NOF in P2₁2₁2₁, no. 19, at 4.5 GPa by GW (G0W0@LDA) (remark: doubtful: the cells may differ in a second way, such as a distortion that only some of them made, so their differences needn't come from the stated change) -> calculated band gap E_g 4.89 eV
Hf2ZrS3Se3 in P3m1 by MACE-MPA-0+D3(BJ) (machine-learned potential) -> cell volume per atom 23.1 Å³/atom
K2NaSc3Se6 in Cm by r2SCAN+D3(BJ) (remark: doubtful) -> average electron effective mass 0.85 m₀
AgSnGaF6 in P312, -2% biaxial strain in the (11-20) plane by LDA -> cell volume per atom 14.3 Å³/atom
BiScSe₃ in P2₁/m, no. 11 by DD-r2SCANH -> calculated smallest direct gap 1.864 eV
antiperovskite Sr3SnO in Pm-3m, +2.4% biaxial strain in the (001) plane, other dimensions held by r2SCAN -> E(ε) − E(0) 11.14 meV atom⁻¹, avg. in-plane stress (+ = tension) 2.558 GPa
Fe₆Mo₂CrSi₃ in Immm, no. 71 by LDA (remark: doubtful: it includes the strain energy of another functional's geometry) -> formation energy per atom -0.33 eV atom⁻¹
La3Y3Al2C2 in Fmmm by WC -> D(E) averaged from about 0.4 eV below to about 0.4 eV above E_F 0.684 states/eV per atom
Pt₃Se₄S₄ in R3, no. 146 by LAK (remark: doubtful: it includes the strain energy of another functional's geometry) -> formation energy per atom -0.15 eV atom⁻¹
ordered Mg₀.₂₅Cd₀.₇₅Te in C2/m, no. 12 by r2SCAN (remark: doubtful: the cells may differ in a second way, such as a distortion that only some of them made, so their differences needn't come from the stated change) -> nearest-neighbor distance averaged over all atoms 2.916 Å
TlTeS in P1, no. 1 by HSE06 -> calculated band gap E_g 1.66 eV
CsKScInCl6 in R3 by PBEsol -> lowest zone-centre optic mode frequency (negative when imaginary) 39.19 cm^-1, relative permittivity ε_r (electronic contribution, averaged over directions) 3.445, directionally averaged long-wavelength refractive index 1.856, refractive index difference n_e − n_o -0.031
Ti₂ZrY₃N₆ in C2/m, no. 12 by HISS -> D(E) averaged from about 0.4 eV below to about 0.4 eV above E_F 0.238 states/eV per atom, maximum phonon frequency at Γ (simulation cell) 628.9 cm^-1
LaYNi2 in Pm by LAK -> D(E) averaged from about 0.4 eV below to about 0.4 eV above E_F 0.729 states/eV per atom
AlBiO₃ in Cm, no. 8 by r2SCANh+SOC -> cell volume per atom 11.9 Å³/atom
ordered Ge₀.₁₂₅Si₀.₈₇₅C in F4̄3m, no. 216 by r2SCAN (remark: without LO-TO splitting) -> highest optical phonon frequency at Γ 839 cm^-1
AsNbO4 in I41/a by r2SCAN+rVV10 -> formation energy per atom -1.96 eV atom⁻¹
2H delafossite AlAgO₂ by r2SCAN+D4 -> formation energy per atom -2.27 eV atom⁻¹
HgBaPH in P4/nmm, no. 129 by r2SCAN (remark: without LO-TO splitting) -> highest optical phonon frequency at Γ 805 cm^-1
CrV₃ in Immm, no. 71 by PBEsol -> cell volume per atom 12.4 Å³/atom
MoF₅ in C2/c, no. 15 by HISS -> calculated band gap E_g 3.14 eV
CuV2O6 in P-1, -0.5% uniaxial strain along [001] by MACE-MPA-0+D3(BJ) (machine-learned potential) (remark: without LO-TO splitting) -> highest optical phonon frequency at Γ 839 cm^-1
Al₇Rh in P4/mmm, no. 123 by HSEsol -> D(E) averaged from about 0.2 eV below to about 0.2 eV above E_F 0.273 states/eV per atom
KSbS₂ in C2/c, no. 15, -1.5% uniaxial strain along [010] by PBEsol -> calculated band gap E_g 1.35 eV [experimental value: unstrained KSbS2 (C2/c): band gap = 1.67 eV (polycrystal, 300 K, database entry flagged as not calculated)]
Al₃Cu₃Ag₂ in R32, no. 155 by LDA -> D(E) averaged from about 0.2 eV below to about 0.2 eV above E_F 0.310 states/eV per atom
Ge₃SeTe₂ in P3m1, no. 156, +2.4% biaxial strain in the (0001) plane by PBEsol -> lowest zone-centre optic mode frequency (negative when imaginary) 12.96 cm^-1
ordered CdGeAs₁.₅P₀.₅ in C2, no. 5 by r2SCAN -> average bond length from P to its 4 closest atoms 2.459 Å, average bond length from As to its 4 closest atoms 2.544 Å
Ru₄Sc₂BCSi₂ in Amm2, no. 38 by HSE06 -> formation energy per atom -0.70 eV atom⁻¹
CoNbGe in P4/nmm, no. 129 by BEEF-vdW -> D(E) averaged from about 0.2 eV below to about 0.2 eV above E_F 0.462 states/eV per atom
SbAsTeSe₂ in Cm, no. 8 by r2SCAN+D3(BJ) -> formation energy per atom -0.14 eV atom⁻¹
SnMgP₂ in I4̄2d, no. 122 by PBEsol -> formation energy per atom -0.29 eV atom⁻¹
AuNi₂Si in P4/mmm, no. 123, on the lattice of Ni2AuGa by HISS -> calculated band gap E_g 0.00 eV